Computed values

| Crystal | Symmetry | Case | Method | Remark | Result | expt. |
|---|---|---|---|---|---|---|
| Ta2Mo2S5Se3 | #6 | - | PBE+D3(BJ) | - | a-axis lattice constant 5.674 Å; lattice parameter b 3.278 Å; unit-cell parameter c 12.25 Å; density 6.932 g/cm^3; mean nearest-neighbor separation 2.455 Å; conventional-cell β 90.68 deg | - |
| Bi2IrMnO6 | #99 | - | DFT (PBE) | - | net magnetization 0.4 μ_B/atom | - |
| WN (tungsten mononitride) | #139 | biaxially strained by +2.4% in the (001) plane, cell otherwise fixed | LAK | - | D(E) averaged from about 0.2 eV below to about 0.2 eV above EF 0.527 states/eV per atom | - |
| GaBNSb | #160 | - | DFT-LDA | doubtful | D(E) averaged from about 0.2 eV below to about 0.2 eV above EF 0.117 states/eV per atom | - |
| Pd | Fm-3m | - | DFT (PBEsol) | - | total DOS at the Fermi energy 2.400 states/eV per atom; Fermi-surface average of vF 2.726 10⁵ m/s | - |
| KBiSn2O6 | #12 | - | DFT (PBE) | - | frequency of the lowest Γ-point optical mode (negative values denote imaginary frequencies) -48.67 cm⁻¹ | - |
| HfPtSe4 | P-3m1 | - | DFT-LDA | - | D(E) averaged from about 0.2 eV below to about 0.2 eV above EF 0.162 states/eV per atom | - |
| Na3ZnYSe4 | #215 | - | HSE06@PBE | - | calculated bandgap 2.3 eV | - |
| Fe4CoPdNi2 | #123 | - | DFT (PBE) | - | density 8.596 g/cm^3; mean nearest-neighbor separation 2.504 Å; a-axis lattice constant 4.284 Å; unit-cell parameter c 5.328 Å; average Pd-site bond length (10 nearest neighbors) 2.581 Å | - |
| LiCaGa | #187 | using the LiCaSn cell parameters | r2SCAN meta-GGA | - | frequency of the lowest Γ-point optical mode (negative values denote imaginary frequencies) 47.57 cm⁻¹ | - |
| NaEuCd2 | #123 | - | LAK | - | total DOS at the Fermi energy 0.599 states/eV per atom; spin polarisation in the vicinity of the Fermi level 8.63 %; largest local spin magnetic moment μ_spin 6.557 μB | - |
| Mg2ZrGeO6 | #146 | - | DFT (PBE) | - | density 4.689 g/cm^3; mean nearest-neighbor separation 1.980 Å; a-axis lattice constant 5.205 Å; unit-cell parameter c 13.97 Å; average Zr-site bond length (6 nearest neighbors) 2.124 Å | - |
| CSi5 | #156 | - | PET-OMat-S (machine-learned potential) | - | mean atomic volume 17 A^3/atom | - |
| CaCu5-type LaCu5 | - | - | DFT (PBEsol) | - | mean atomic volume 15 A^3/atom | - |
| TaCd3 | #221 | - | r2SCAN meta-GGA | - | mean atomic volume 19 A^3/atom | - |
| Sr2Mn2O5 | #123 | ferromagnetic configuration | LAK | - | D(E) averaged from about 0.2 eV below to about 0.2 eV above EF 0.113 states/eV per atom; spin polarisation in the vicinity of the Fermi level 42.51 %; largest local spin magnetic moment μ_spin 3.390 μB | Sr2Mn2O5 (Pbam): ordered moment 3.44 μB (for Mn, 20 K, neutron powder diffraction) |